DFT results

- antifluorite Li2S (space group Fm-3m), +3% biaxial strain parallel to (110): PBEsol bulk elastic modulus 35 GPa [measured: unstrained Li2S (Fm-3m): bulk modulus = 52 GPa]
- Nb3TaN4 (space group P-6m2): r²SCAN bulk elastic modulus 340 GPa
- collapsed tetragonal CaFe2As2 (space group I4/mmm): PBEsol bulk elastic modulus 105 GPa
- fluorite CdF2 (space group Fm-3m), 10 GPa: PBEsol bulk elastic modulus 157 GPa [measured: CdF2 (fluorite, Fm-3m) at ambient pressure: bulk modulus = 100.56 GPa (295 K, isothermal, ultrasonic pulse)]
- Nb (space group Im-3m): PBEsol bulk elastic modulus 184 GPa [measured: bulk modulus = 170.3 GPa (bcc)]
- HfTiC (space group R3m): PET-OMat-S (machine-learned potential) bulk elastic modulus 135 GPa
- HfTa3C4 (space group P4/mmm): PET-MAD-S 1.6 (machine-learned potential) bulk elastic modulus 245 GPa
- TaP (space group P-6m2): PET-OMAD-S (machine-learned potential) bulk elastic modulus 198 GPa [measured: TaP (I41md): bulk modulus = 225 GPa (synchrotron XRD in a diamond anvil cell)]
- HfPtSi (space group F-43m), +2.4% biaxial strain parallel to (001): PBEsol bulk elastic modulus 158 GPa
- HfMoC (space group P3m1): PET-OMAD-S (machine-learned potential) bulk elastic modulus 204 GPa
- 3R-AgInO2, +1.5% biaxial strain parallel to (0001): PBEsol bulk elastic modulus 116 GPa
- NaCl-type LiBr, 10 GPa: PBE bulk elastic modulus 65 GPa [measured: LiBr (rock salt, Fm-3m) at ambient pressure: bulk modulus = 23.83 GPa (300 K, isothermal, from single-crystal elastic constants, ultrasonic pulse)]